MoWS2Se2 (Cm, no. 8), (100) in-plane biaxial strain of +1% by GFN1-xTB (tight binding) -> theoretical band gap 0.69 eV; vs measured: MoWS2Se2 (alloy, P63/mmc): optical gap 1.74 eV (nanostructure, UV-Vis absorbance)
Ga4TeSeS2 (P3m1, no. 156), (0001) in-plane biaxial strain of -1.6% by PBE+D3(BJ) -> theoretical band gap 0.37 eV
CuZnO2 (P-4m2) by revPBE -> theoretical band gap 0.00 eV
In3AlGa4Sb8 (R3m, no. 160) by SCAN -> theoretical band gap 0.00 eV
Sn4SSeTe2 (Pm), -0.8% biaxial strain in the (001) plane by LDA (remark: doubtful: the gap is so narrow that the bands may be crossed or inverted) -> theoretical band gap 0.13 eV
alpha-cristobalite gallium phosphate, ε_[010] = -0.8%, uniaxial by PBE -> theoretical band gap 4.62 eV; vs measured: unstrained GaPO4 (P3121): band gap 7.1 eV
PbCa3F8 (Cmmm, no. 65), (001) in-plane biaxial strain of -3% by HSE06@PBE -> theoretical band gap 6.52 eV
ordered WS0.5Se1.5 (P2/m, no. 10), (001) in-plane biaxial strain of +2% by TASK -> theoretical band gap 1.00 eV
SnPdAg2 (Pmmn, no. 59) by PBEsol -> theoretical band gap 0.00 eV
2H-aluminum nitride, (10-10) in-plane biaxial strain of +0.5% by B3LYP -> theoretical band gap 5.96 eV; vs measured: unstrained AlN (wurtzite, P63mc): band gap 6.28 eV (300 K)
ZnMgSiGeO6 (R3, no. 146) by HSE06@PBE -> theoretical band gap 5.19 eV
GaInSSe, ultrathin sheet, uniaxial strain of -1% parallel to the shortest primitive vector by HSE03 -> theoretical band gap 1.98 eV
ZrCl4 (P2/c) by GLLB-SC -> theoretical band gap 5.99 eV
Pd2SnGe (Pmn21), -2% uniaxial strain along [100] by TPSS -> theoretical band gap 0.00 eV
barium aluminum tantalate (P4/mmm, no. 123) by PBE0 -> theoretical band gap 2.95 eV
CoNbO4 (Cmmm) by PBE -> theoretical band gap 0.00 eV
AlIn2As3 (P3m1, no. 156) by LDA (remark: doubtful: the gap is so narrow that the bands may be crossed or inverted) -> theoretical band gap 0.03 eV
ZrGa2SrO6 (R32, no. 155) by HSE06@PBE -> theoretical band gap 5.11 eV
MoV2TaSi4 (Pmmm, no. 47), at 4 GPa by PBE -> theoretical band gap 0.00 eV
ordered AlSe0.75S0.25, ultrathin sheet by r2SCAN -> theoretical band gap 2.29 eV
RuTiBa2O6 (Pmm2, no. 25) by HSE06 -> theoretical band gap 0.00 eV
Pt3Sn7 (Im-3m) by PBEsol -> theoretical band gap 0.00 eV
magnesium tin nitride (I-42d, no. 122) by PBE -> theoretical band gap 1.00 eV; vs measured: MgSnN2 (alloy, Fm-3m): band gap 2.3 eV
Cd2PbSSe2 (Imm2, no. 44) by PBE0@PBE -> theoretical band gap 2.90 eV